Calculated properties

We ran PBE on ilmenite TiFeO3 and found that its V/N is 10.5 Å3/atom. In the lab, it shows a volume of 10.53 Å³/atom (diffraction).